Calculated properties

Compound  Space group  Case  Functional  Remark  Result  measured
B2S3  Cmcm, No. 63  -  r2SCAN  -  density 1.71 g/cm³; cohesive energy 4.69 eV/atom  B2S3 (phase not stated): density 1.93 g/cm³, cohesive energy 4.4 eV per atom (heats of formation)
HfZr23N12  Pmm2, No. 25  -  r2SCAN  -  net moment 0.00 μB per atom  -
KBiTe2  R-3m, No. 166  -  r2SCAN  -  net moment 0.00 μB per atom  -
HfSnO4  Cmmm, No. 65  (100) facet  band alignment (HSE06, as a correction to r2SCAN)  -  barrier for electrons from InP by HSE06 -0.32 eV; barrier for holes from InP by HSE06 3.08 eV; limiting barrier from InP by HSE06 at the most stable face -0.32 eV  -
Ta2Mo5  R-3m, No. 166  (11-23) facet  r2SCAN  -  surface energy 3.40 J/m²  -
BaCu4Ge2  R-3m  (0001) surface  the study of adsorption in HSE06 (starting from r2SCAN's structures)  -  adsorption energy of H by HSE06 -0.341 eV; adsorption energy of CO by HSE06 -0.49 eV; adsorption energy of H less that of CO by HSE06 0.15 eV  -
gadolinium aluminum garnet (Gd3Al5O12)  -  interstitial F  r2SCAN  with the framework broken  binding energy of one added F atom -0.48 eV  -
SrGa2B2O7  Cmcm, No. 63  -  r2SCAN  -  volume 11.7 Å³ per atom  volume 11.67 Å³/atom (diffraction)
W3Fe2Si3  P63/mcm, No. 193  (21-30) facet  r2SCAN  -  surface energy 2.20 J/m²  -
BiInS  Pnma, No. 62  -  r2SCAN+rVV10  -  density 6.84 g/cm³; energy above competing phases -6 meV/atom; cohesive energy 3.23 eV/atom  -
Ba2Cu2ThTe5  C2/m, No. 12  -  r2SCAN  -  energy of formation -1.33 eV per atom  -
TiCoPt  Cmcm, No. 63  -  r2SCAN  -  density 12.15 g/cm³; energy above competing phases 59 meV/atom; cohesive energy 5.64 eV/atom; states at Fermi level 0.54 per eV per atom  -